[PBE] B27 FeB, -1.2% isotropic strain within the (100) plane: atomic volume = 8 Å³ per atom; vs experiment: unstrained FeB (Pnma): volume = 8.23 Å³/atom (300 K, diffraction)
[r²SCAN] L12 TiPt3 (space group Pm-3m), +1.2% isotropic strain within the (001) plane: DOS near EF (about ±0.2 eV) = 0.360 states/eV per atom, average electron speed at the Fermi level = 2.856 10⁵ m/s, energy relative to the unstrained structure = 4.440 meV/atom, average in-plane stress (σxx + σyy)/2 (tensile > 0) = 4.029 GPa
[vdW-DF-cx] hexagonal Pd2Si (space group P63/mmc) (remark: doubtful: it includes the strain energy of another functional's geometry): E_f = -0.5 eV/atom; vs experiment: Pd2Si (P-62m): formation enthalpy = -240 kJ/mol (298 K)
[TPSS] tetragonal RuFe2Ni (space group P4/mmm): calculated electronic band gap = 0.0 eV
[PBEsol] trigonal HgSbSe2 (space group P3m1): DOS near EF (about ±0.2 eV) = 0.628 states/eV per atom, average electron speed at the Fermi level = 2.642 10⁵ m/s
[PBE] tetragonal Sr2Fe2OS2F2 (space group I4/mmm), antiferromagnetic order between adjacent (101) planes: theoretical density = 4.591 g/cm³, mean nearest-neighbour (NN) spacing = 2.351 Å
[PBEsol] BiTaSe4, two-dimensional crystal, uniaxially strained in-plane by +1%, normal to a shortest lattice vector, remaining dimensions unchanged: electron work function = 5.6 eV
[PET-OMat-S (machine-learned potential)] orthorhombic MoNi3 (space group Pmmn): atomic volume = 12 Å³ per atom; vs experiment: volume = 11.90 Å³/atom (diffraction)
[PET-MAD-S 1.6 (machine-learned potential)] monoclinic Ti2SnMoS8 (space group C2/m) (remark: without LO-TO splitting): highest optical phonon frequency at Γ = 385 1/cm
[LDA] Sn4C3Ge (space group P3m1): atomic volume = 18 Å³ per atom
[EAM (force field)] monoclinic TiTaMo4 (space group P2/m): atomic volume = 16 Å³ per atom
[PBEsol] cuprite-type Ag2O: softest optical mode frequency at q = 0 (negative if unstable) = 43.79 1/cm
[PBEsol] rhombohedral Sc2Pt8GaSb (space group R3m), pressure: 3 GPa: atomic volume = 17 Å³ per atom
[PET-OMat-S (machine-learned potential)] MnCoPtNi5 (space group Immm): bulk modulus B = 181 GPa
[PBEsol] tetragonal perovskite PbTiO3 (remark: doubtful: it relaxed to a cell whose proportions differ from the given one's by over 8%): E_f = -2.4 eV/atom; vs experiment: formation enthalpy = -286.5 kcal/mol (distorted CaTiO3 type, 298 K)
[PBEsol] CdZnSeTe (space group R3m), on the lattice of MgZnSeTe: calculated lowest direct bandgap = 0.730 eV
[RPBE] trigonal Sc3Ga2Al3N8 (space group P3m1): harmonic average of the effective mass of holes over crystal directions = 0.637 m0
[PBE] orthorhombic ordered Hf0.5Ti0.5Si2 (space group F222): E_f = -0.5 eV/atom
[rev-vdW-DF2] rhombohedral WTe2 (space group R3m): atomic volume = 26 Å³ per atom
[vdW-DF-C09] α-NbPd3, -0.8% isotropic strain within the (100) plane: DOS near EF (about ±0.2 eV) = 0.487 states/eV per atom, average electron speed at the Fermi level = 4.520 10⁵ m/s
[PET-OMAD-S (machine-learned potential)] tetragonal Pb4SnSe5 (space group I4/mmm): c44 = 9.76 GPa
[r²SCAN] monoclinic Sn4S5Se2Te (space group Cm), +0.75% isotropic strain within the (001) plane: atomic volume = 26 Å³ per atom
[PBEsol] orthorhombic ordered Si0.5Ge0.5 (space group Pmma): atomic volume = 21 Å³ per atom
[vdW-DF2] ScAlN2 (space group P3m1), +3.6% uniaxial strain along [11-20]: energy relative to the unstrained structure = 8.740 meV/atom, axial stress under uniaxial loading (tensile positive) = 5.720 GPa